Calculated properties

[SCAN] Li3Sb (space group Fm-3m): volume = 17.5 Å³ per atom [lab value: volume = 17.75 Å³/atom (diffraction)]
[HSE] rutile GeO2 (space group P42/mnm): computed band gap = 3.07 eV [lab value: band gap = 4.68 eV (rutile, 10 K, optical absorption)]
[MACE-MPA-0 (machine-learned potential)] intermetallic SrHg (space group Pm-3m): volume = 32.8 Å³ per atom [lab value: volume = 30.16 Å³/atom (diffraction)]
[GGA-PBE] NaCl-type SnSe: lattice constant a = 6.051 Å, density = 5.926 g/cm³, mean distance to the nearest neighbour = 3.026 Å [lab value: a = 6.02 Å (halite, 298 K); SnSe (Pnma): density = 6.179 g/cm³]
[r²SCAN+D4] B2NP (space group P-6m2) (remark: doubtful): mean electronic relative permittivity = 10.74, long-wavelength refractive index (mean over directions) = 3.277
[DFT-LDA] CdGeS2 (space group I4/mcm), under biaxial strain of +3.6% in the (001) plane: computed band gap = 0.00 eV
[PET-MAD-S 1.6 (machine-learned potential)] Sc2Ru3Cu3C2 (space group Pmmm): elastic Debye temperature = 429.6 K
[SevenNet-l3i5 (machine-learned potential)] cadmium manganese telluride (CdMnTe2) (space group I-42d) (remark: not the ground state): shear modulus (Hill average) = 11.55 GPa, Young's modulus (Hill average) = 31.62 GPa, energy relative to the R3m structure = -0.34 meV/atom, Poisson's ratio (Hill average) = 0.368, longitudinal speed of sound in a polycrystal = 3.287 km/s, transverse speed of sound in a polycrystal = 1.501 km/s
[RPBE] ordered ZrSSe0.5Te0.5, 2D slab (remark: doubtful: it includes the strain energy of another functional's geometry): formation energy = -1.19 eV per atom
[SevenNet-0 (machine-learned potential)] LuSiGeTaO8 (space group I-4m2): formation energy = -2.70 eV per atom
[PBE0@PBE] magnesium aluminum oxide (MgAl2O4) (space group Imma), under biaxial strain of +2.4% in the (010) plane: computed smallest direct gap = 6.742 eV
[PBE+D3(BJ)] BaSi2 (space group I4/mmm) (remark: doubtful: it includes the strain energy of another functional's geometry): energy relative to the Pnma structure = 261.5 meV/atom
[PET-OMAD-S (machine-learned potential)] tantalum oxide (Ta2O5) (space group Cmmm), under biaxial strain of +0.8% in the (001) plane (remark: without LO-TO splitting): highest zone-center phonon frequency = 795 cm⁻¹
[GGA-PBE] intermetallic Ba3Mg2Bi3 (space group P-4m2), under 3 GPa pressure: change in volume = -11.84 %
[r²SCAN] HfGeO4 (space group P-4m2): computed smallest direct gap = 1.747 eV
[r²SCAN] ordered Cd0.25Mg0.75S0.5Se0.5 (space group P3m1), under 8 GPa pressure: elastic constant C33 = 110.8 GPa, elastic constant C44 = 9.64 GPa
[WC] intermetallic TiNbMo2 (space group Imm2), under biaxial strain of +2.4% in the (001) plane: density of states within about 0.2 eV of the Fermi level = 0.944 states/eV per atom
[Stillinger-Weber (force field)] tungsten sulfide (WS2), 2D slab, +3.2% in-plane uniaxial strain perpendicular to the shortest lattice vector (remark: without LO-TO splitting): highest zone-center phonon frequency = 486 cm⁻¹
[GGA-PBEsol] HgTe (space group F-43m): lattice constant a = 6.528 Å, density = 7.835 g/cm³, mean distance to the nearest neighbour = 2.827 Å [lab value: a = 6.46 Å, density = 8.17 g/cm³]
[r²SCAN+D3(BJ)-ATM] Sc2H3P3O9 (space group P6_3/m): volume = 13.3 Å³ per atom [lab value: volume = 13.52 Å³/atom (293 K, diffraction)]
[MACE-MPA-0 (machine-learned potential)] lanthanum zirconium oxide (La4Zr3O12) (space group R-3): volume = 14.1 Å³ per atom
[SCAN] Nb4TlO5F (space group P4/mmm): density of states within about 0.4 eV of the Fermi level = 0.203 states/eV per atom
[MACE-MPA-0 (machine-learned potential)] ordered W0.5Mo0.5N (space group Pmm2), shear strain of +3% between the [001] and [100] directions: energy relative to the unstrained cell = 4.958 meV/atom, shear stress = 5.371 GPa
[EAM (force field)] intermetallic FePt2Ni4 (space group R-3m), under biaxial strain of -2.4% in the (0001) plane: energy relative to the unstrained cell = 16.00 meV/atom, mean in-plane stress, positive in tension = -9.400 GPa
[PBE+D3] ordered Mg0.5Zn0.5O (space group P3m1), under biaxial strain of +1.5% in the (0001) plane: computed smallest direct gap = 1.778 eV [lab value: Mg0.5Zn0.5O (alloy, P63mc): band gap = 4.5 eV (film)]
[GGA-PBE] Ga4PAs3 (space group Amm2), +3.6% uniaxial strain along [100]: longest distance from P to its first shell of neighbours = 2.469 Å, mean transverse strain = -0.774 %
[GFN1-xTB (tight binding)] Pd, under biaxial strain of -3% in the (001) plane: volume = 15.7 Å³ per atom [lab value: unstrained Pd (Fm-3m): volume = 14.71 Å³/atom (diffraction)]
[rVV10] ordered Ge0.75Si0.25 (space group P-4m2), under biaxial strain of -1% in the (100) plane (remark: without LO-TO splitting): highest zone-center phonon frequency = 383 cm⁻¹
[GGA-PBEsol] MgZnSnO4 (space group Imma), +3% biaxial strain in the (001) plane, other dimensions held: mean electron effective mass = 0.26 electron masses
[r²SCAN] VNiP2O8 (space group P2_1/m): largest spin moment on one atom = 1.730 μB
[PET-MAD-S 1.6 (machine-learned potential)] tungsten tin selenide (WSnSe4) (space group P3m1) (remark: doubtful: it includes the strain energy of another functional's geometry): formation energy = -0.29 eV per atom
[GGA-PBEsol] potassium bismuth titanium oxide (KBiTi2O6) (space group P4/mmm) (remark: doubtful): mean electron effective mass = 0.69 electron masses